Computed values

niobium phosphide (I41md), Zr-for-Nb substitution, 1 in every 18 substituted by DFT (r2SCAN) => substitution energy E_sub -0.32 eV
Bi3SbSe3Te3, neutral Te monovacancy (next to 4 Bi and 2 Sb) in a sheet, supercell of 20 atoms by DFT-PBEsol => thickness excluding van der Waals radii 7.425 Å, mean radial displacement of the defect's first coordination shell (positive outward) -0.132 Å, greatest distance moved by any host atom 0.279 Å
Ge4S2TeSe (Pc) by DFT (LDA) => mh* (harmonic average over directions) 0.256 m_0
PbGeSi6C6Sn2 (Pm) by PET-OMAD-S (machine-learned potential) (remark: doubtful: the cell and its end members may not have kept one structure) => energy relative to the composition-weighted average of GeSi3C3Sn and PbSi3C3Sn in their Pm forms 21.68 meV atom⁻¹
orthorhombic Ag3Sn(100) surface, 7.3 Å thick film by DFT-PBE => γ_surf 0.59 J/m^2
Co4SiGe3 (Cm), (010) surface, 5.5 Å film by DFT-PBEsol => work function Φ 4.82 eV
Ge3SiO8 (C2) by DFT-PBE (remark: doubtful: it includes the strain energy of another functional's geometry) => ΔHf -1.82 eV/atom
antiperovskite Fe3ZnC by DFT-PBE => cell parameter a 3.773 Å, calculated density 7.572 g/cc, mean nearest-neighbour (NN) spacing 2.043 Å, mean nearest-neighbour (NN) distance of zinc for a coordination number of 12 2.668 Å
ruthenium diboride (Pmmn) by DFT (r2SCAN) => cell parameter a 2.871 Å, unit-cell edge length b 4.641 Å, lattice parameter c 4.037 Å, calculated density 7.576 g/cc, mean nearest-neighbour (NN) spacing 1.934 Å, shortest nearest-neighbor distance 1.823 Å [experiment: a = 2.867 Å (Quoted from Roof and Kempter, on the paper's own axes), density 7.567 g/cm³ (X-ray)]
MgCdAl3InS8 (R3m) by DFT-PBE => electron band mass 0.40 m_0
bismuth telluroiodide (P3m1), free-standing 2D crystal, 2L by PBEsol+D3(BJ) => electron band mass 0.28 m_0
MgZnO2(11-20) surface (R-3m), 4.5 Å thick film by PBE0@PBE => calculated smallest valence-to-conduction band gap at the same k-point 2.697 eV [experiment: MgZnO2 (alloy, P63mc): band gap 4.5 eV (film)]